Compound	Symmetry	Case	Theory	Remark	Result	experimental value
SnSi3O8	Fmm2	on the lattice of GeSi3O8	DFT-r2SCAN	-	mean nearest-neighbor separation 1.600 Å; average of the 4 shortest interatomic distances from the Sn site 1.881 Å	-
ZrGeSiO6	P2	at 10 GPa	DFT-PBEsol	-	calculated bandgap 4.66 eV	-
Mn2BiCl (manganese bismuth chloride)	P3m1	at 6 GPa	DFT-PBE	doubtful: differences from other cells or methods may come from unequal k-meshes, smearings or other settings	maximum spin magnetic moment on a single atom 3.630 Bohr magnetons	-
intermetallic FeCo2Ni	P4/mmm	-	optB88-vdW	-	net spin moment 1.59 μ_B/atom	-
SnZn2GeO6	R3	-	SevenNet-l3i5 (machine-learned potential)	-	incompressibility 179 GPa	-
GaAl2	C2/c	-	PW91	-	near-Fermi-level density of states (DOS, window half-width ≈ 0.2 eV) 0.382 states/eV per atom	-
SiC (silicon carbide)	P63/mmc	on the lattice of GeC	rev-vdW-DF2	-	calculated bandgap 0.51 eV	unstrained SiC (α, P63mc): band gap 3.02 eV (indirect)
thiogallate-type cadmium aluminum selenide	-	+2.4% biaxial strain in the (001) plane, other dimensions held	PBE0@PBE	-	calculated bandgap 3.56 eV	unstrained CdAl2Se4 (I-4): band gap 3.08 eV (13 K, optical energy gap)
Sb2TaReO8	I-4	-	DFT-PBE	-	calculated bandgap 0.00 eV	-
intermetallic PdAu	R-3m	-	MACE-MPA-0 (machine-learned potential)	-	volume per atom 16.7 Å3/atom	-
ordered CdSe0.5Te0.5	P3m1	-1% biaxial strain in the (11-20) plane	HSE06@PBE	-	calculated minimum direct energy gap 0.985 eV	-
LiMnRhO4	Imma	+2% uniaxial strain along [100], other dimensions held	DFT-PBEsol	-	net spin moment 0.43 μ_B/atom	-
ordered W0.75Mo0.25Se2	Imm2	-0.75% biaxial strain in the (010) plane	GFN1-xTB (tight binding)	doubtful	effective mass of electrons 0.65 m₀	-
Zn4Se2TeS	Fmm2	-	DFT-r2SCAN	-	a-axis lattice constant 8.076 Å; b 8.078 Å; cell length c 11.39 Å; ρ_calc 5.176 g/cc; mean nearest-neighbor separation 2.412 Å	-
intermetallic Ti2TaNbRu4	Pmmm	-	AM05	-	calculated bandgap 0.00 eV	-
Ti4CN3	Pm-3m	-1% uniaxial strain along [110]	DFT-PBEsol	-	ρ_calc 5.436 g/cc; mean nearest-neighbor separation 2.105 Å; minimum first-shell distance around C 2.105 Å; distance from carbon to the furthest atom in its first coordination sphere 2.116 Å; average transverse strain 0.234 %	-
MgZnO2	P4/mmm	+0.75% biaxial strain in the (001) plane	WC	-	volume per atom 9.7 Å3/atom	-
MgCuHBr2	P2/m	-	PBE+U	-	calculated bandgap 2.53 eV	-
AgAlO2 (silver aluminate)	P63/mmc	-	DFT-PBEsol	-	ε(0) 10.6	-
AgCuHgI4	P222	+2.4% biaxial strain in the (100) plane, other dimensions held	SevenNet-l3i5 (machine-learned potential)	-	strain energy 3.626 meV per atom; mean in-plane stress (negative in compression) 0.617 GPa	-
InGa2AlSe4 (indium gallium aluminum selenide)	P3m1	+1% biaxial strain in the (0001) plane	PBE+D3(BJ)	-	hole conductivity effective mass (directional harmonic mean) 0.236 m₀; strain energy 1.499 meV per atom; mean in-plane stress (negative in compression) 0.970 GPa	-
HgS (mercury sulfide)	P63mc	+0.75% biaxial strain in the (0001) plane	DFT-PBEsol	-	(0001) out-of-plane strain -0.693 %	-
MgCdW2O8	P2	-	DFT-PBE	-	ρ_calc 7.208 g/cc; mean nearest-neighbor separation 1.902 Å; a-axis lattice constant 4.898 Å; b 5.884 Å; cell length c 5.056 Å; β angle of the conventional unit cell 91.13 deg	-
intermetallic CaLi5	P6/mmm	-	DFT-r2SCAN	-	volume per atom 25.1 Å3/atom	-